orthorhombic zinc monoarsenide, -1.6% uniaxial strain along [010] / HSE12s / calculated band gap 0.95 eV [observed: unstrained ZnAs (Pbca): band gap = 0.9 eV (diffuse reflectance)]
In2CoNiSb2 in R3m, No. 160, +1% biaxial strain in the (10-10) plane, other dimensions held / r2SCAN / calculated band gap 0.00 eV
Mg3Zn3SnO8 in C2/m, No. 12 / HSE06 (remark: doubtful) / directional harmonic mean hole mass ⟨1/mh*⟩⁻¹ 0.833 m_0
SrIrCuZn in R3m, No. 160, -1.5% uniaxial strain along [1-100] / PBEsol / frequency of the lowest Γ-point optical mode (negative values denote imaginary frequencies) 64.15 cm⁻¹
4H-zinc sulphide, +2% uniaxial strain along [11-20] / PBEsol / static dielectric constant 9.0 [observed: unstrained ZnS (sphalerite, F-43m): static permittivity = 8.37 (298 K, at 10 kHz)]
ordered Sc0.5In0.5N in R3m, No. 160 / r2SCAN / V/N 15.0 A^3/atom
HfTiNS in P-3m1, No. 164 / MACE-MPA-0 (machine-learned potential) / elastic stiffness coefficient c44 104.0 GPa / Poisson's ratio (Voigt–Reuss–Hill average) 0.266 / polycrystalline longitudinal sound velocity 5.836 km s⁻¹ / transverse elastic wave velocity in the polycrystal 3.296 km s⁻¹ / θD from elastic constants 459.5 K
ordered Zr0.25Ti0.75Si in Pm, No. 6 / r2SCAN / V/N 15.5 A^3/atom
Mg2Cd5STe6 in R3m, No. 160 / PET-OMat-S (machine-learned potential) / V/N 34.2 A^3/atom
LaYCN2O2 in P3m1, at 15 GPa / SevenNet-l3i5 (machine-learned potential) (remark: without LO-TO splitting) / highest Γ-point phonon frequency 2287 cm⁻¹
Hg3Cd3S5Se in P3m1, No. 156 / r2SCAN (remark: without LO-TO splitting) / highest Γ-point phonon frequency 291 cm⁻¹
MoCo2Au2 in P-3m1, No. 164 / HSE06 (remark: without LO-TO splitting) / highest Γ-point phonon frequency 248 cm⁻¹
Ni2Te in P63/mmc / HISS / V/N 15.1 A^3/atom
Ga4AlP2Bi3 in Cm, No. 8 / PBEsol / density of states within about 0.4 eV of the Fermi energy 0.078 states/eV per atom / highest Γ-point phonon frequency of the simulation cell 394.9 cm⁻¹
ScTlS2 in R-3m / PBEsol / frequency of the lowest Γ-point optical mode (negative values denote imaginary frequencies) 56.65 cm⁻¹ / average high-frequency dielectric constant 9.353 / directionally averaged lattice thermal conductivity κL at 300 K 2.389 W/(m K) / lattice thermal conductivity perpendicular to the c axis at 300 K 2.899 W/(m K) / phonon thermal conductivity along the c-axis at 300 K 1.370 W/(m K) / average κL at 300 K (isotopically pure) 2.397 W/(m K)
NbRu5 in Cmmm, No. 65 / BEEF-vdW / density of states within about 0.4 eV of the Fermi energy 1.119 states/eV per atom
K2NiF4-type C2S, +2% biaxial strain in the (100) plane, other dimensions held / r2SCAN / calculated band gap 4.88 eV
BaAu2Sn2 in I4/mmm, No. 139, +3% shear strain between [110] and [001] / HSE06 / density of states within about 0.2 eV of the Fermi energy 0.387 states/eV per atom / E_strained − E_unstrained 2.050 meV atom⁻¹ / shear stress component 0.866 GPa
Hf4Si2CN in P-3m1, No. 164 / optB86b-vdW / E_form -1.05 eV/atom
NbCo2Ga in I4/mmm, No. 139 / HSE06 / calculated band gap 0.00 eV
CaMg2CdO4 in Cmmm, No. 65, +1.5% biaxial strain in the (001) plane / DD-RSH-CAM / calculated Eg^dir 5.787 eV
K2InBiI4Br2 in P1 / HSE06 / highest Γ-point phonon frequency of the simulation cell 133.4 cm⁻¹ / ΔE_mix vs. R3 K2InBiBr6 and R3 K2InBiI6 4.387 meV atom⁻¹
SiGe in P3m1 / PBEsol / density 3.937 g/cm^3 / average nearest-neighbour interatomic distance 2.386 Å / a 3.903 Å / length of lattice vector c 12.88 Å / average Si-site bond length (4 nearest neighbors) 2.392 Å
zinc-blende magnesium telluride / PET-MAD-S 1.6+D3(BJ) (machine-learned potential) / directionally averaged lattice thermal conductivity κL at 300 K 15.24 W/(m K) / average κL at 300 K (isotopically pure) 15.95 W/(m K)